At the HSE06+D3(BJ) level, Zr2PtS6 in C2/m (at 6 GPa) shows a calculated lowest direct bandgap of 1.120 eV and a direction-averaged hole mass mh (harmonic mean) of 0.370 m_e. According to DFT-r2SCAN, Ag2MgSiSeTe3 in Cm has a lowest optical-branch frequency at the BZ center (negative for an imaginary mode) of 35.68 cm⁻¹. According to DFT-PBEsol, CuAl2-type iron digermanide (uniaxially strained by -1.5% along [001]) has a net spin moment of 0.36 μ_B/atom. At the SevenNet-l3i5 (machine-learned potential) level, TaMo2Si2C5 in P3m1 shows a volume per atom of 12.1 Å^3/atom. According to HSE06+D3(BJ), C10H8N2O2Te in P-1 has a CBM effective mass of 4.23 m_e. At the DFT (LDA) level, hexagonal Ge2Bi2Te5 (-1.6% (0001) biaxial strain) shows a strain energy Es of 4.077 meV atom⁻¹ and a mean biaxial stress (tension positive) of -1.409 GPa. At the DFT-PBEsol level, MgIr2CoC in P4/mmm shows a calculated bandgap of 0.00 eV. According to HSE06+D3(BJ), C28H16S2 in P21/c (at 6 gigapascals) (remark: doubtful: the cell isn't fully relaxed) has a calculated bandgap of 1.98 eV. At the r2SCAN+D3(BJ) level, SbPSe in P4/nmm (remark: doubtful) shows a DOS within ~0.2 eV of EF of 0.419 states/eV per atom. According to r2SCAN-L, BaZrTi2O7 in C2 has a CBM effective mass of 2.26 m_e. According to DFT-PBEsol, Pt8Al in I4/mmm (uniaxially strained by -3% along [001]) has a volume per atom of 14.8 Å^3/atom. According to rev-vdW-DF2, Mg4Sc6HfZr in I4/mmm ((001) in-plane biaxial strain of +2%, no out-of-plane cell relaxation) has a DOS within ~0.4 eV of EF of 1.151 states/eV per atom. According to DFT-PBEsol, B1 lead sulfide has a volume per atom of 25.6 Å^3/atom. Experiment gives PbS (Fm-3m) a volume of 25.98 Å³/atom (200 K, diffraction). According to OFR2, Co2Sn3 in P-3m1 has a DOS within ~0.2 eV of EF of 0.482 states/eV per atom. According to MS2, cesium hexafluoroiodate(V) (CsIF6) in R-3m has a CBM effective mass of 2.34 m_e. According to DFT-PBEsol, Au3AlSbAs in P21/m has a ρ_calc of 11.56 g/cm^3, an average nearest-neighbour interatomic distance of 2.642 Å, a lattice constant a of 7.155 Å, a b lattice parameter of 4.088 Å, a lattice parameter c of 8.288 Å and a conventional-cell β of 105.1 deg. According to PET-OMat-S (machine-learned potential), WMoP2As2 in Cm has a lowest optical-branch frequency at the BZ center (negative for an imaginary mode) of 137.3 cm⁻¹. At the DFT-r2SCAN level, AuAgCl6 in P312 shows a ρ_calc of 4.549 g/cm^3, an average nearest-neighbour interatomic distance of 2.408 Å, a lattice constant a of 6.116 Å, a lattice parameter c of 5.833 Å and an average Cl-site bond length (2 nearest neighbors) of 2.498 Å. According to DFT-HSE06, LiYbAu2P2 in P-3m1 has a DOS within ~0.2 eV of EF of 0.308 states/eV per atom. According to SevenNet-l3i5 (machine-learned potential), RbKLiSb in P-6m2 has a Voigt–Reuss–Hill shear modulus of 8.18 GPa, a VRH Young's modulus of 20.90 GPa, an elastic constant C11 of 28.67 GPa, an elastic constant C12 of 12.64 GPa, an elastic constant C13 of 10.20 GPa and an elastic constant C33 of 20.11 GPa. At the revTPSS level, chromium monosilicide (CrSi) in Pm-3m shows a formation energy from the elements of -0.16 eV atom⁻¹. Experimentally, CrSi (P213) has a formation enthalpy of -0.275 eV/atom (298 K). At the DFT-HSE06 level, Li2CdSiS2Se2 in Fmm2 shows a CBM effective mass of 0.24 m_e. At the GFN1-xTB (tight binding) level, Pt7Al in Fm-3m (uniaxially strained by +2% along [111]) shows a strain energy Es of 0.855 meV atom⁻¹ and a uniaxial normal stress (compression negative) of 1.192 GPa. At the DFT-PBEsol level, Mg2PdAl in P63/mmc shows a lowest optical-branch frequency at the BZ center (negative for an imaginary mode) of 86.93 cm⁻¹.